MoRe4Ni3 [Amm2]
functional: r2SCAN
modulus of rigidity (G): 126 GPa
modulus of elasticity: 334 GPa

Be₂LiRbO₃ [#63]
functional: r2SCAN+rVV10
ρ_calc: 2.49 g/cm³
energy relative to competing phases: 81 meV per atom
atomization energy per atom: 5.06 eV per atom

SnCsF₃ [#160]
functional: r2SCAN
volume per atom: 22.9 Å^3/atom
lab value: SnCsF3 (P21/c): volume 22.72 Å³/atom (296 K, diffraction)

CaB₂O₄ [#5]
functional: r2SCAN
magnetic moment: 0.00 μB per atom

InCs₂AsBr₆ [#225]
functional: r2SCAN+rVV10
ρ_calc: 4.44 g/cm³
energy relative to competing phases: 144 meV per atom
atomization energy per atom: 2.83 eV per atom
electronic density of states at the Fermi level N(EF): 0.00 per eV per atom

MnCa₄Se₅ [#166]
functional: r2SCAN+rVV10
ρ_calc: 4.13 g/cm³
energy relative to competing phases: 27 meV per atom
atomization energy per atom: 4.61 eV per atom

ScLi₂RbF₆ [#160]
functional: HSE06
computed lowest direct bandgap: 9.01 eV

K5Ag3F12 [R-3]
functional: HSE06
HSE06 band gap: 1.15 eV

ZrLaBO₅ [#15]
functional: PBE
magnetic moment: 0.00 μB per atom

Mo₂OHCl₅ [#6]
functional: r2SCAN+rVV10
ΔHf: -1.22 eV per atom

Na3CrCl6 [P-31c]
functional: PBEsol+DMFT at 600 K, paramagnetic
maximum DMFT instantaneous local moment √⟨m_z²⟩: 3.22 Bohr magnetons
largest screened local moment along one axis from paramagnetic DMFT: 3.1 Bohr magnetons
Eg (DMFT, paramagnetic): 2.2 eV

InMg₂LiTe₄ [#121]
functional: r2SCAN+rVV10
computed lowest direct bandgap: 2.31 eV

Cd₃Bi₂I₁₂ [#177]
functional: HSE06
computed electronic band gap: 3.59 eV

GaSrCl [#164]
functional: r2SCAN+rVV10
magnetic moment: 0.00 μB per atom

Sn₂IF₃ [#164]
functional: HSE06
volume per atom: 27.5 Å^3/atom
lab value: Sn2IF3 (Cmcm): volume 22.97 Å³/atom (diffraction)

Bi₂TlBS₅ [#11]
functional: r2SCAN+rVV10
ρ_calc: 6.16 g/cm³
energy relative to competing phases: 15 meV per atom
atomization energy per atom: 3.72 eV per atom

AlAuTi [#194]
functional: r2SCAN
bulk modulus K: 137 GPa

CrAgSe₂ [#160]
functional: r2SCAN
ΔHf: -0.55 eV per atom

Ni₂WNbB₂ [#26]
functional: PBE
computed electronic band gap: 0.00 eV

ThCu₂Ba₂S₅ [#12]
functional: r2SCAN
ρ_calc: 5.49 g/cm³
energy relative to competing phases: -49 meV per atom
atomization energy per atom: 5.07 eV per atom

Mn₂Sr₂SbAs₃ [#44]
functional: r2SCAN+rVV10
ΔHf: -0.92 eV per atom

BaSO₄ [#88]
functional: PBE
ρ_calc: 4.32 g/cm³
energy relative to competing phases: 41 meV per atom
atomization energy per atom: 5.10 eV per atom
lab value: BaSO4 (Pnma): cohesive energy 2929 kJ/mol (298.15 K, enthalpy of atomisation at 298 K); BaSO4 (barite, Pnma): density 4.5 g/cm³ (pure)

Sr3Ga2N4 [Pnna]
functional: HSE06
magnetic moment: 0.00 μB per atom

BeBa₂Li₂Si₅O₁₄ [#3]
functional: r2SCAN
magnetic moment: 0.00 μB per atom